Calculated properties

Calculations on TiMo3Se2Te6 (space group #156) with MGGAC yield a DOS near E_F (about ±0.4 eV) of 0.218 states/eV per atom.
Calculations on a neutral Al vacancy defect (10-fold site) in Y3Co2Al9 (space group #71) (28-atom cell) with r2SCAN yield a mean radial displacement of the defect's first coordination shell (positive outward) of -0.048 Å and a max. displacement of host atoms of 0.386 Å.
With PBEsol, we obtain for the (110) facet of Ba2TbSbO6 (space group #225) (6.0 Å film) a mean nearest-neighbor separation of 2.114 Å, a distance between the top and bottom atomic planes of the slab of 5.032 Å and a min. internuclear distance of 1.909 Å.
Calculations on Ni2Si (space group P-62m) with HSE06 yield a DOS near E_F (about ±0.2 eV) of 0.203 states/eV per atom.
With PBEsol, we obtain for Pb substituting for Pt (11-fold site) in Pt2Si (space group P31m) (1 in 18) a cell parameter a of 6.497 Å, a unit-cell parameter c of 3.662 Å, an avg. dopant–NN distance (11 neighbors) of 2.959 Å and a per-atom volume change ΔV/V_0 of 3.209 %.
Calculations on Al substituting for Ge in SnGe4SiN8 (space group I-4) (1 in 8) with TASK yield a net spin magnetization integrated over the cell of 1 μB and a largest local spin magnetic moment μ_spin of 0.115 μB.
Calculations on Zn2MgCdS3Se (space group #6) with PBEsol yield a v_t (polycrystal) of 2.360 km s⁻¹ and a Debye temperature derived from elastic moduli of 281.1 K.
Calculations on the (010) facet of LaCrSe3 (space group #62) (3.9 Å film) with HSE06 yield a largest local spin magnetic moment μ_spin of 3.020 μB.
Calculations on Ti7PtAg4 (space group C2/m) with PBEsol yield a mean separation ⟨d⟩ between platinum and its 12 closest neighbors of 2.819 Å and a mean separation ⟨d⟩ between titanium and its 12 closest neighbors of 2.844 Å.
With PBEsol, we obtain for the (100) facet of Lu2TlF7 (space group #65) (6.9 Å film) a calculated E_g of 5.3 eV.
Calculations on an Au dopant on an Ag site (next to 10 Ag) in ScAg5 (space group #123) (1 in 20) with HSEsol yield a DOS near E_F (about ±0.4 eV) of 0.339 states/eV per atom.
Calculations on CoPdNi (space group #12) with PET-OMat-S (machine-learned potential) yield a volume of 12 Å^3/atom.
Calculations on the (11-20) facet of Sc2Pd3Sn2 (space group #160) (11.3 Å film) with LDA (remark: doubtful: it includes the strain energy of another functional's geometry) yield a surface energy σ of 1.5 J/m^2.
Calculations on PtPd2Te3Se3 (space group #146) with r²SCAN+D3(BJ) yield a cell parameter a of 6.760 Å, a unit-cell parameter c of 15.06 Å, a theoretical density of 8.589 g cm⁻³, a mean nearest-neighbor separation of 2.602 Å and a mean interlayer distance of 5.019 Å.
With PBEsol+DMFT, we obtain for Lu substituting for Au in A15 V3Au (space group Pm-3n) (1 in 8) a maximum PM-phase persistent d-shell moment of 0.506 μB and a largest instantaneous d-electron local moment of 2.001 μB.
With HSE06, we obtain for the (001) facet of Sc6MnGa5 (space group #71) (20.8 Å film) a calculated E_g of 0.0 eV.
Calculations on a Zn dopant on a Cu site (next to 5 Al, 2 Cu and 3 Pt) in Pt2Cu3Al4 (space group #10) (1 in 12) with PBEsol yield a DOS near E_F (about ±0.4 eV) of 0.353 states/eV per atom.
With r2SCAN, we obtain for MoWTl2O8 (space group Immm) a mean separation ⟨d⟩ between tungsten and its 6 closest neighbors of 1.946 Å.
Calculations on a Pb dopant on a Sb site in Sc2Ti2BiSb (space group #107) (1 in 5) with r2SCAN yield a DOS near E_F (about ±0.4 eV) of 1.086 states/eV per atom.
Calculations on the (001) facet of Pb2O3 (space group #62) (11.7 Å film) with r2SCAN (remark: doubtful: the cells may differ in a second way, such as a distortion that only some of them made, so their differences needn't come from the stated change) yield a surface energy σ of 0.6 J/m^2.
Calculations on a neutral Ta vacancy defect (next to 3 Al, 12 Mn and 1 Ta) in Ta2CrMn8Al (space group #156) (36-atom cell, from the pure elements) with PET-OMat-S (machine-learned potential) yield a formation enthalpy of 4.0 eV.
Calculations on the (010) facet of CdZn2Te3 (space group #44) (19.7 Å film) with PBEsol yield an EA of 3.9 eV.
With r2SCAN, we obtain for a Na dopant on a Zr site in ordered Hf0.5Zr0.5B2 (space group #191) (1 in 4) a DOS near E_F (about ±0.4 eV) of 0.134 states/eV per atom.
Calculations on a neutral Pd-on-Ag antisite in PdAg2F6 (space group #162) (27-atom cell, from the pure elements) with SCAN (remark: doubtful: it includes the strain energy of another functional's geometry) yield a formation enthalpy of 0.7 eV.
With PBEsol, we obtain for the (001) facet of SbAlTe3 (space group #2) (21.5 Å film) a surface energy σ of 0.2 J/m^2.
Calculations on a neutral N vacancy (next to 2 Hf and 4 Ti) in Hf3TiN4 (space group P4/mmm) (32-atom cell, from the pure elements) with r2SCAN yield a formation enthalpy of 3.0 eV.
With HISS, we obtain for Cu7BiO12 (space group Im-3) a DOS near E_F (about ±0.4 eV) of 0.217 states/eV per atom.
Calculations on the (100) facet of HfCu2Si2 (space group #139) (3.7 Å film) with PET-MAD-S 1.6 (machine-learned potential) yield a surface energy σ of 1.9 J/m^2.
Calculations on a neutral Co-on-Mo antisite in MoIrCo2 (space group #123) (32-atom cell, from the pure elements) with r2SCAN yield a formation enthalpy of 0.2 eV.
Experimentally, LuOBr (P4/nmm) has a volume of 19.73 Å³/atom (293 K, diffraction). Calculations on LuOBr (space group #166) with r²SCAN+D3(BJ) yield a volume of 20 Å^3/atom.
With PBEsol, we obtain for a N dopant on a S site (3-fold site) in Ba2LaCu5S6 (space group #12) (1 in 12) (remark: doubtful: it relaxed to a cell whose proportions differ from the given one's by over 8%) a net spin magnetization integrated over the cell of 0.207 μB and a largest local spin magnetic moment μ_spin of 0.035 μB.
With HSEsol, we obtain for the (001) facet of monoclinic NaSbS2 (space group #15) (14.2 Å film) an IP of 5.1 eV.